First-principles data

- tetragonal Cd2HgSeTe2 (space group I-4m2): GGA-PBEsol a 4.520 Å, unit-cell parameter c 19.01 Å, volumetric mass density 6.495 g/cm^3, average nearest-neighbor distance 2.738 Å
- LaRh2Si2 (space group I4/mmm): r²SCAN ρλ figure of merit for c-axis transport 11.10 10⁻¹⁶ Ω m²
- spinel dilithium molybdate: AM05 mean atomic volume 10.9 Å³ per atom; vs measured: Li2MoO4 (R-3): volume 13.49 Å³/atom (150 K, diffraction)
- AlB2-type MgB2 (space group P6/mmm): GGA-PBE DOS within ~0.2 eV of EF 0.233 states/eV per atom, average vF 8.344 10⁵ m/s
- L11 PtCu: GGA-PBE (remark: doubtful: it includes the strain energy of another functional's geometry) ΔEf -0.15 eV/atom
- hexagonal beryllium (Be) (space group P63/mmc), at 6 GPa: GGA-PBEsol a 2.220 Å, unit-cell parameter c 3.518 Å, volumetric mass density 1.993 g/cm^3, average nearest-neighbor distance 2.177 Å, minimum distance from Be to its nearest neighbors 2.177 Å, longest Be bond length in the first coordination shell 2.220 Å; vs measured: Be (HCP, P63/mmc) at ambient pressure: density 1.85 g/cm³ (298 K); Be (hexagonal, P63/mmc) at ambient pressure: a = 2.29 Å
- palladium (Pd): GGA-PBE mean atomic volume 15.3 Å³ per atom; vs measured: volume 14.75 Å³/atom (diffraction)
- Heusler TaNi2Ga: GGA-PBEsol a 5.906 Å, volumetric mass density 11.87 g/cm^3, average nearest-neighbor distance 2.558 Å; vs measured: a = 5.933 Å (Cu2MnAl type)
- ThCr2Si2-type BaRu2As2: r²SCAN mean atomic volume 21.5 Å³ per atom
- CsCl-type LaIn (space group Pm-3m): PET-OMAD-S (machine-learned potential) mean atomic volume 29.3 Å³ per atom
- rock-salt lanthanum monosulfide: GGA-PBEsol Poisson's ratio (Hill) 0.289, isotropic aggregate VP 5.077 km/s, polycrystalline shear wave velocity 2.764 km/s, Debye temperature (elastic) 316.4 K; vs measured: Debye temperature 276 K (NaCl type, calorimetric, from specific heat at helium temperatures)
- trigonal Hf2NbCN2 (space group P3m1): PET-OMAD-S (machine-learned potential) Voigt–Reuss–Hill shear modulus 162.7 GPa, aggregate Young's modulus Y (VRH) 403.1 GPa, elastic stiffness constant C11 455.8 GPa, elastic stiffness constant C12 139.0 GPa, elastic stiffness constant C13 174.6 GPa, elastic stiffness constant C33 429.3 GPa
- rock-salt lead(II) selenide (space group Fm-3m), -2.4% biaxial strain in the (001) plane, other dimensions held: GFN1-xTB (tight binding) strain-induced change in total energy 28.83 meV/atom, average in-plane normal stress (+ tensile, − compressive) -7.863 GPa
- cubic potassium telluride (K2Te) (space group Fm-3m), +2% uniaxial strain along [001]: WC electron band mass 0.29 m0
- L21 NbRu2Al, at 3 GPa: GGA-PBEsol Poisson's ratio (Hill) 0.288, isotropic aggregate VP 6.812 km/s, polycrystalline shear wave velocity 3.717 km/s, Debye temperature (elastic) 509.9 K
- antifluorite lithium selenide (space group Fm-3m), -0.8% uniaxial strain along [001]: GGA-PBEsol mean atomic volume 17.4 Å³ per atom; vs measured: unstrained Li2Se (Fm-3m): volume 18.05 Å³/atom (diffraction)
- aluminum nitride (AlN), -2.25% biaxial strain in the (0001) plane, other dimensions held: r²SCAN electron band mass 0.31 m0
- MgZnSe2 (space group R-3m): HSEsol theoretical minimum direct band gap 1.539 eV
- Sn7Si (space group P-43m): GGA-PBEsol volumetric mass density 5.441 g/cm^3, average nearest-neighbor distance 2.710 Å, a 6.400 Å, average bond length from Sn to its 4 closest atoms 2.791 Å, average bond length from Si to its 4 closest atoms 2.648 Å
- cubic MgRu2 (space group Fd-3m), on the lattice of MgCu2: GGA-PBEsol average nearest-neighbor distance 2.593 Å, mean distance between the ruthenium site and the 6 closest atoms 2.452 Å
- wurtzite ZnS (space group P63mc), +2% biaxial strain in the (0001) plane: HSE06 theoretical minimum direct band gap 3.422 eV; vs measured: unstrained ZnS (2H, P63mc): band gap 3.91 eV (2 K, gap at Gamma)
- trigonal CoRhAl3 (space group P3m1): GGA-PBEsol ΔEf -0.62 eV/atom
- 1T-tin(IV) sulfide, +1.5% biaxial strain in the (0001) plane, other dimensions held: r²SCAN+rVV10 theoretical bandgap 1.63 eV; vs measured: SnS2 (P-3m1): band gap 2.21 eV (single crystal, grown by chemical vapor transport)
- tetragonal GaAl2N3 (space group I4/mmm), +3% uniaxial strain along [100], other dimensions held: GGA-PBEsol strain-induced change in total energy 12.53 meV/atom, uniaxial stress σ (positive in tension) 15.39 GPa
- TiTaGe2 (space group R-3m): GGA-PBEsol ΔEf -0.27 eV/atom
- MgAl2Se4 (space group Fd-3m): PET-MAD-S 1.6 (machine-learned potential) mean atomic volume 22.2 Å³ per atom
- rhombohedral HfSiC2 (space group R3m): MACE-MPA-0 (machine-learned potential) frequency of the lowest Γ-point optical mode (negative values denote imaginary frequencies) 65.98 cm^-1
- alpha-Ta2C (space group P-3m1), at 9 GPa: GGA-PBE theoretical bandgap 0.00 eV; vs measured: Ta2C (P-3m1) at ambient pressure: band gap 0 eV (a metal, no gap)
- rock-salt niobium(IV) carbide, +2.4% uniaxial strain along [110], other dimensions held: MEAM (force field) frequency of the lowest Γ-point optical mode (negative values denote imaginary frequencies) 502.4 cm^-1
- trigonal Ga2InP3 (space group P3m1): GGA-PBEsol frequency of the lowest Γ-point optical mode (negative values denote imaginary frequencies) 56.33 cm^-1, average κL at 300 K 36.97 W/m·K, κL (⊥ c, 300 K) 40.35 W/m·K, lattice thermal conductivity κL along c at 300 K 30.20 W/m·K, average κL at 300 K (isotopically pure) 38.41 W/m·K
- tetragonal TiSiN (space group I-4m2): PET-OMAD-S (machine-learned potential) frequency of the lowest Γ-point optical mode (negative values denote imaginary frequencies) -336.8 cm^-1
- L10 titanium aluminide, at 8 GPa: vdW-DF-cx mean atomic volume 15.0 Å³ per atom